## zinc-blende hafnium carbide(110) slab, t_film = 3.5 Å
DFT-PBEsol results
surface energy σ: 2.10 J/m²
expt.: HfC (phase not stated): mean surface energy 1.825 J/m² (1773 K, multiphase equilibrium)

## B11 ZrAg (P4/nmm), (001) surface, 6.5 Å film
r2SCAN+rVV10 results
surface energy σ: 2.80 J/m²

## HfNbO8Ti2 (P1), neutral Ti self-interstitial (Ti_i), 36-atom simulation cell
DFT (LDA) results
average DOS within approximately ±0.4 eV of the Fermi level: 0.370 states/eV per atom

## TiRu2 (I41/amd), (001) surface, 5.9 Å film
DFT-PBEsol results
nearest-neighbor distance averaged over all atoms: 2.617 Å
film thickness t from the outermost nuclear positions: 3.822 Å
shortest interatomic distance: 2.583 Å

## AlRu2Ta (P4/mmm), Ta-site Nb (NbTa), 1 of 8 replaced
DFT-PBE results
ΔE_sub: 0.33 eV

## C2SiW(11-20) slab (R3m), t_film = 9.3 Å
DFT (LDA) results
workfunction: 4.93 eV

## ordered W0.25Mo0.75S0.75Se1.25 (P3m1)
r2SCAN+rVV10 results
calculated largest energy gap near the Fermi level: 0.758 eV
calculated energy gap between occupied and unoccupied states: 0.758 eV

## ordered Zr0.25Ti0.75Si2 (C222), neutral Ti vacancy (VTi) (14-fold site), 36-atom simulation cell
DFT-PBEsol results
average outward movement of the atoms coordinating the defect site: -0.008 Å
maximum host-atom displacement: 0.117 Å

## CdI2-type MgBr2 (P-3m1), sheet, 4 layers
PBE+D3(BJ) results
cleavage energy Ecl: 0.22 J/m²

## ordered RbCaAs0.5Sb0.5 (P4mm), Rb-site Ba (BaRb) (next to 4 As, 4 Ca, 4 Rb and 2 Sb), 25% Ba-doped, under +1.5% (001) epitaxial strain
DFT-PBE results
calculated largest energy gap near the Fermi level: 1.230 eV
calculated energy gap between occupied and unoccupied states: 0.000 eV

## fluorite cadmium fluoride(111) slab, t_film = 9.3 Å
WC results
electron affinity χ: 5.08 eV
expt.: CdF2 (fluorite, Fm-3m): electron affinity 4 eV (single crystal, photoemission yield)

## hexagonal ReB2 (P63/mmc), Se substituting for B, 1 in 16
SevenNet-0 (machine-learned potential) results
ΔE_sub: 3.84 eV

## ordered Ga0.8Al0.2Bi (Imm2)
PET-OMat-S (machine-learned potential) results
V/N: 33.8 Å³/atom

## CoPd(11-20) slab (P-6m2), t_film = 9.3 Å
PBE+rVV10L results
remark: doubtful: it includes the strain energy of another functional's geometry
surface energy σ: 2.10 J/m²

## ordered InP0.5As0.25Sb0.25 (Pmm2)
PET-MAD-S 1.6+D3(BJ) (machine-learned potential) results
bulk modulus K: 58 GPa

## Bi2Ca2OSr2(100) slab (Imm2), t_film = 4.8 Å
PBE+D3 results
calculated electronic band gap: 1.09 eV

## C2Mo3N2Ti(11-20) slab (P-3m1), t_film = 5.7 Å
DFT (r2SCAN) results
workfunction: 3.87 eV

## AsIn3PSb(100) slab (Imm2), t_film = 4.4 Å
DFT-PBEsol results
electron affinity χ: 3.81 eV

## BiSb2ScSe2Te4, two-dimensional (2D) nanosheet
DFT-PBE results
mixing enthalpy ΔH_mix with respect to BiSbSeTe2 and ScSbSeTe2 in the same 2D structure: 5.279 meV atom⁻¹

## Ga2TeSe (P3m1), sheet, 3 layers
r2SCAN+D3(BJ) results
remark: doubtful
electron affinity χ: 4.24 eV

## NbO4Ti (I-4m2)
DFT-PBE results
lattice constant a: 3.925 Å
cell length c: 9.791 Å

## Ga5P2As3 (R3m), (11-20) surface, 3.9 Å film
DFT (r2SCAN) results
E_vac − E_VBM: 5.61 eV

## silicon-XII
MACE-MPA-0 (machine-learned potential) results
remark: doubtful
V/N: 18.4 Å³/atom
expt.: Si (Fd-3m): volume 20.02 Å³/atom (diffraction)

## ordered In0.75Ga0.25As (R3m), Ga-site Al (AlGa), 1 of 4 replaced
DFT (r2SCAN) results
ΔE_sub: -0.36 eV